Calculated properties

Task: estimate the DD-RSH-CAM result for lead iodide (PbI₂) in Pnma.
Answer: computed band gap 3.3 eV
In experiments on PbI2 (P-3m1), the band gap is 2.5 eV (earlier measurements by other methods).

Q: What does HSE give for Al₅P₂AsSb₂ in P1?
A: The computed band gap is 1.4 eV.

Task: estimate the GGA-PBEsol result for TiVN₂ in R3̄m ([112̄0] axis strained uniaxially by +2.4%).
Answer: computed band gap 0.0 eV

Q: What does HSE06+D3(BJ) give for TiNbSe in P4/nmm?
A: The computed band gap is 0.0 eV.

Q: What does r²SCAN give for Cd2Hg2STe3 in P3m1 (+0.5% biaxial strain in the (0001) plane)?
A: The computed band gap is 0.0 eV.

Task: estimate the PBEsol+DMFT result for Sc₃CrN in Pm3̄m (remark: not the ground state).
Answer: computed band gap 0.0 eV

Task: estimate the HSEsol result for MgPt4PdSb in P4/mmm (-1.5% biaxial strain in the (001) plane).
Answer: computed band gap 0.0 eV

Task: estimate the DD-RSH-CAM+SOC result for Rb₃K₂AuSb₂ in R3̄m.
Answer: computed band gap 1.6 eV

Task: estimate the DFT-LDA result for CoWP₂ in P6₃/mmc.
Answer: computed band gap 0.0 eV

Task: estimate the MVS result for La₈Pt₂Se₂TeS₃ in C2/m.
Answer: computed band gap 0.0 eV

Q: What does HSEsol+SOC give for RuCoAg2Al6 in P3m1 (-3.6% biaxial strain in the (10-10) plane)?
A: The computed band gap is 0.0 eV.

Q: What does HSE give for YCu₂BiO₂Se₂ in Cmm2 (at 15 gigapascals)?
A: The computed band gap is 2.3 eV.